* Cu2MgSiSe4 (Pmn21): r²SCAN+rVV10 maximum acousto-optic figure of merit M$_2$ for longitudinal waves 6.85 10⁻¹⁵ s³/kg, highest value of the Brillouin figure n⁷p²/(ρv) 138.7 10⁻⁹ m² s/kg, orientation-averaged dn/dp -0.32 10⁻³ per GPa, max. stress optical coefficient (SOC) 26.7 per TPa
* Hg6Sb5Br7 (Pa-3): r²SCAN+rVV10 net magnetic moment μ 0.0 μB per atom
* CuGeAsS (Pmn2$_1$, No. 31): DFT-HSE06 theoretical bandgap 0.8 eV
* HfFeAl(011) slab (Cmcm, No. 63): DFT-r2SCAN surface formation energy 2.3 J m⁻²
* α-Cu$_3$V$_2$O$_8$: r²SCAN+U thermal-conductivity-weighted median phonon mean free path Λ$_{50}$ at 300 K (Boltzmann transport, r2SCAN with Hubbard U) 7.7 nm, four-phonon contribution to the total scattering rate of heat-carrying phonons at 300 K (BTE, r2SCAN+U) 22.3 %, fraction of bulk lattice thermal conductivity retained at a grain size of 50 nm (300 K, r2SCAN+U) 76.6 %
* FeZn$_7$(211) slab (Fm-3m, No. 225): DFT-r2SCAN surface formation energy 1.1 J m⁻²
* Mg$_2$CdTe$_3$ (Imm2, No. 44): r²SCAN+rVV10 formation energy from the elements -0.9 eV atom⁻¹
* half-Heusler MgCuSn: DFT-PBEsol shear elastic modulus 39 GPa, Young's modulus of elasticity 100 GPa
* ScTaC (R-3m, No. 166): DFT-r2SCAN volume 15 Å³/atom
* Sc$_4$SiSe$_3$ (I4/mmm, No. 139): DFT-r2SCAN ρ(300 K) for 8 nm × 8 nm wire (r2SCAN, SOC-corrected where applicable) 31.0 μΩ cm, Drude relaxation time at 300 K (r2SCAN, with any spin-orbit correction) 12.3 fs, r2SCAN Ziman electron-phonon resistivity at 77 K, SOC-corrected where applicable 2.84 μΩ cm, plasma energy ħω_p calculated with r2SCAN, including any SOC shift 4.13 eV, relative temperature coefficient of the electron-phonon resistivity, d(ln ρ)/dT, at 300 K 0.378 % per K, resistivity along the most resistive direction divided by that along the least resistive (r²SCAN, any spin-orbit correction included) 1.87
* Na8BeAl4Si7O24Cl2 (P-4), (101) surface: DFT-r2SCAN (remark: perhaps lowered by a distortion) surface formation energy 0.9 J m⁻²
* MgSn$_2$O$_5$ (Cmcm, No. 63): DFT-r2SCAN κ$_L$ along a at 300 K (BTE, r2SCAN) 11.47 W/m-K, lattice thermal conductivity along the b axis at 300 K (BTE, r2SCAN) 10.28 W/m-K, lattice thermal conductivity κ$_L$ in the c direction at 300 K from the phonon BTE with the r2SCAN functional 11.81 W/m-K, MFP below which phonons contribute 50% of κ$_{lat}$ at 300 K (r²SCAN, BTE) 101.9 nm, lattice contribution to the thermal conductivity at 300 K (directional average, single isotope per element, r2SCAN + BTE) 11.30 W/m-K, relative weight of four-phonon processes in the scattering of heat-conducting phonons at 300 K (r2SCAN Boltzmann transport) 9.2 %
* Hf$_5$Si$_3$N (P6$_3$/mcm, No. 193): DFT-r2SCAN volume 16 Å³/atom
* MnFeSiO$_4$ (Pnma, No. 62): r²SCAN+U thermal-conductivity-weighted median phonon mean free path Λ$_{50}$ at 300 K (Boltzmann transport, r2SCAN with Hubbard U) 16.1 nm, four-phonon contribution to the total scattering rate of heat-carrying phonons at 300 K (BTE, r2SCAN+U) 10.4 %
* MgRhP(20-21) slab (P-62m, No. 189): DFT-r2SCAN surface formation energy 1.2 J m⁻²
* Cu$_2$ZnGeTe$_2$S$_2$(10-1) slab (P1, No. 1): r²SCAN+rVV10 surface formation energy 0.6 J m⁻²
* Ti$_4$CN (P2$_1$/c, No. 14): r²SCAN+rVV10 intermediate-to-maximum principal plasma frequency ratio 0.94, fraction of incident solar radiation absorbed by a flat surface 50 %, luminous transmittance in daylight (10 nm film) 28 %, plasmonic quality factor −ε$_1$/ε$_2$ at 1064 nm 0.00, reflectance R at λ = 1064 nm 54 %, polarization contrast in reflectance at 1064 nm 5 points
* θ-Al$_2$O$_3$: DFT-HSE06 theoretical minimum direct band gap 6.88 eV [observed: Al2O3 (hR10, R-3c): band gap 8.7 eV (ceramic, >99% purity)]
* zincblende MgS, temperature: 300: Boltzmann equation in the hybrid HSE06 direction-averaged lattice thermal conductivity κ$_{lat}$ at 300 K from the HSE06 phonon BTE 42.28 W/m-K, κ$_L$ along the lowest-κ direction at 300 K (HSE06, BTE) 42.28 W/m-K, κ$_{ph}$ anisotropy ratio (max/min, 300 K, HSE06-BTE) 1.00, average phonon linewidth-to-frequency ratio at 300 K from the Boltzmann transport equation with HSE06 0.65 %
* delafossite YCuO$_2$ (R-3m, No. 166): DFT-r2SCAN net magnetic moment μ 0.0 μB per atom
* rock-salt ZrN (Fm-3m): DFT-r2SCAN net magnetic moment μ 0.0 μB per atom
* chalcopyrite BeSnAs2 (I-42d), temperature: 300: DFT-PBEsol κ$_L$ along the c axis at 300 K from the phonon BTE with PBEsol 20.58 W/m-K
* La$_3$YO (Pm-3m, No. 221): r²SCAN with the coupling to phonons Sommerfeld constant from r2SCAN with any spin-orbit coupling correction included 14.34 mJ/(mol K²)
* Y$_3$Se$_2$S$_2$ (C2/m, No. 12): DFT-r2SCAN r2SCAN λ⟨ω²⟩ with spin-orbit correction where applied 111 meV², ω$_{log}$ (r2SCAN, with any SOC correction) 17.0 meV
* SrZn$_2$O$_3$ (Pmn2$_1$, No. 31): DFT-r2SCAN (remark: without LO-TO splitting) highest Γ-point phonon frequency 617 cm^-1
* 3R-TaS$_2$, start: PBEsol: G0W0 from PBEsol quasiparticle renormalization factor Z at E$_F$ from G₀W₀ on top of PBEsol 0.639, G0W0/PBEsol relative band narrowing at E$_F$ -23 %, G0W0 occupied bandwidth (PBEsol starting point) 6.41 eV
* BaSrTi2O6 (P4/mmm), (110) surface: DFT-r2SCAN surface formation energy 1.2 J m⁻²
* MgCrO$_4$ (Cmcm, No. 63): DFT-HSE06 HSE06 birefringence at 193 nm 0.222, 193 nm refractive index calculated with the HSE06 hybrid functional 2.24
* FeSb$_3$ (Im-3, No. 204): DFT-r2SCAN mass per unit volume 7.18 g cm⁻³, decomposition energy (negative if stable) 49 meV/atom, energy of cohesion 3.03 eV atom⁻¹, density of states at the Fermi energy 0.16 per eV per atom
* Sc$_3$BO$_6$ (Cmc2$_1$, No. 36): DFT-HSE06 theoretical bandgap 5.7 eV
* Sr2MnGaO5 (Ima2): DFT-r2SCAN volume 13 Å³/atom [observed: volume 13.32 Å³/atom (diffraction)]
* Y$_2$Co$_2$Zn (Immm, No. 71): DFT-PBEsol shear elastic modulus 38 GPa, Young's modulus of elasticity 102 GPa